Simulation summary

Q: What does HSE06+BSE give for LaSbO$_4$ (lanthanum orthoantimonate) (#15)?
A: The BSE refractive index at 589 nm is 2.103.

Task: estimate the MACE-MPA-0 (machine-learned potential) result for NaAgSe (#67) (remark: doubtful: it relaxed to a cell whose proportions differ from the given one's by over 8%; without LO-TO splitting).
Answer: highest phonon wavenumber at q = 0 (without LO–TO splitting) 236 cm-1

Task: estimate the HSE06+D3(BJ) result for FeS (iron monosulfide) (#129) (uniaxial [100] strain of +2%, laterally clamped).
Answer: minimum optical phonon frequency ω$_{min}$ at the Γ point (imaginary modes negative) 272.0 cm-1

Task: estimate the HSE06 result for stannite CZGeS (#121) (-0.5% equibiaxial strain in (001)).
Answer: volume per atom 19 Å3/atom

Q: What does r2SCAN+SOC give for FrPbF$_3$ (#161)?
A: The volume per atom is 23 Å3/atom.

Q: What does GAM give for LaYBi (#129)?
A: The density of states within about 0.4 eV of the Fermi energy is 1.676 states/eV per atom.

Task: estimate the r2SCAN result for HfIr2Ga (Fmmm).
Answer: volume per atom 16 Å3/atom

Q: What does r2SCAN give for CsCdP (#187)?
A: The hole conductivity effective mass (directional harmonic mean) is 0.213 m₀.

Q: What does HSE06 give for MoNbP4Ta2 (Pmm2, No. 25)?
A: The density of states within about 0.2 eV of the Fermi energy is 0.275 states/eV per atom.

Task: estimate the r2SCAN result for Cd$_2$Be$_4$S$_3$Se$_3$ (#156).
Answer: volume per atom 19 Å3/atom

Task: estimate the TM result for BiCuO$_2$ (#194).
Answer: theoretical minimum direct band gap 1.347 eV

Task: estimate the r2SCAN+SOC result for Ta$_3$C$_2$ (#164).
Answer: formation enthalpy -0.7 eV/atom

Q: What does WC give for CaPdNiP2 (I-4m2)?
A: The formation enthalpy is -0.9 eV/atom.

Q: What does PET-OMAD-S (machine-learned potential) give for CsCu$_3$SSe (#156)?
A: The volume per atom is 27 Å3/atom.

Task: estimate the r2SCAN+SOC result for In$_6$Sb$_3$Te$_2$Se (#12).
Answer: formation enthalpy -0.3 eV/atom

Q: What does PBEsol give for CaO2 (Immm) (at 5 GPa)?
A: The theoretical bandgap energy is 1.9 eV.

Q: What does PET-OMAD-S (machine-learned potential) give for OsB (P-6m2)?
A: The volume per atom is 10 Å3/atom.

Q: What does HLE17 give for SnPbSi$_2$Se$_6$ (#149) (remark: doubtful)?
A: The average electron effective mass is 0.60 m₀.

Task: estimate the r2SCAN result for BaAuInGe$_2$ (#107).
Answer: formation enthalpy -0.5 eV/atom

Q: What does vdW-DF2 give for VSi$_2$ (vanadium disilicide) (#70) (-1.5% equibiaxial strain in (100))?
A: The volume per atom is 13 Å3/atom.
In experiments on unstrained VSi2 (P6422), the volume is 12.82 Å³/atom (diffraction).

Task: estimate the HSE12s result for A15 Ta$_3$Au (uniaxial [001] strain of +1%, laterally clamped).
Answer: theoretical bandgap energy 0.0 eV
In experiments on unstrained Ta3Au (A15, Pm-3n), the band gap is 0 eV (a metal, no gap).

Q: What does rSCAN give for InGa$_3$Al$_2$P$_6$ (#156)?
A: The volume per atom is 21 Å3/atom.

Q: What does GW (G0W0 from PBE) give for CsHO (#36) (+1.5% equibiaxial strain in (001))?
A: The theoretical bandgap energy is 5.9 eV.

Q: What does PBEsol give for WAu$_2$ (#71)?
A: The formation enthalpy is 0.5 eV/atom.

Q: What does HSE06 give for K$_2$BaMoWO$_8$ (#160)?
A: The maximum zone-centre phonon frequency ω$_{max}$ of the modelled cell is 972.6 cm-1.

Q: What does r2SCAN+D3(BJ) give for Sc2H2FBr3 (P3m1)?
A: The volume per atom is 17 Å3/atom.

Q: What does r2SCAN give for Ca$_4$NiPt$_3$Ga$_2$ (#8)?
A: The density is 7.582 g/cc, the ⟨d$_{NN}$⟩ is 2.696 Å, the a is 6.961 Å, the unit cell dimension b is 8.894 Å, the unit-cell parameter c is 6.954 Å and the lattice parameter β (conventional cell) is 106.3 °.

Q: What does DD-PBE0 give for YGa$_4$AlN$_6$ (#156)?
A: The theoretical minimum direct band gap is 3.187 eV.

Task: estimate the HSE06 result for In$_3$AlAs$_2$Sb$_2$ (#156) (pressurized to 6 GPa).
Answer: theoretical minimum direct band gap 0.203 eV

Task: estimate the HISS result for Ti$_3$Co$_2$Ir$_3$ (#189) (-2.4% [0001] uniaxial strain).
Answer: theoretical bandgap energy 0.0 eV

Task: estimate the r2SCAN result for Ag$_2$BiAsO$_6$ (#5) (-1.2% [100] uniaxial strain).
Answer: distance from bismuth to the furthest atom in its first coordination sphere 2.130 Å and mean transverse strain ε$_{trans}$ 0.531 %

Task: estimate the HISS result for Na$_2$InGaTe$_4$ (#121).
Answer: theoretical bandgap energy 1.6 eV